| crystal | symmetry | system | method | result | experimental value |
|---|---|---|---|---|---|
| gadolinium oxyselenide (Gd2O2Se) | P-3m1 | uniaxial strain ∥ [0001]: +1.5% | SevenNet-l3i5+D3(BJ) (machine-learned potential) | volume per atom 17.9 Å³/atom | unstrained Gd2O2Se (P-3m1): volume = 17.81 Å³/atom (diffraction) |
| Al5P4As | R3m | on the lattice of Ga5P4As | PBE | lowest optical phonon frequency at Γ (imaginary shown as negative) 63.06 cm^-1; average ε∞ 8.375 | - |
| Rb2Cs2Se3S3 | Cm | - | PW91 | conduction-band effective mass 0.63 mₑ | - |
| Cs2CaH2Cl2 | P4/mmm | - | PBE+D3(BJ) | volume per atom 30.3 Å³/atom | - |